HSE06 predicts that CsLaPbF6 (cesium lanthanum lead fluoride) [P321] (P3-type order, 40% pairs of dissimilar atoms) has a crystal density of 6.213 g/cm3, a ⟨d_NN⟩ of 2.457 Å, a lattice parameter a of 6.872 Å and a c-axis length of 7.750 Å.

HSE06 gives the Ru-In compound RuIn3 [P4_2/mnm] a V/N of 22.3 Å3/atom.

LDA gives Y4CoNi3Sn2 [Cm] (-1.5% biaxial strain in the (010) plane) a calculated E_gap of 0.00 eV.

Experiment gives PbSb2O6 (P-31m) a = 5.295, c = 5.372 Å (single crystal, single-crystal X-ray diffraction). r2SCAN predicts that rosiaite-type PbSb2O6 has a lattice parameter a of 5.318 Å, a c-axis length of 5.405 Å, a crystal density of 6.857 g/cm3, a ⟨d_NN⟩ of 2.062 Å, a shortest Sb–neighbor distance in the first coordination shell of 1.998 Å and a longest Sb–neighbour distance in the first coordination sphere of 1.998 Å.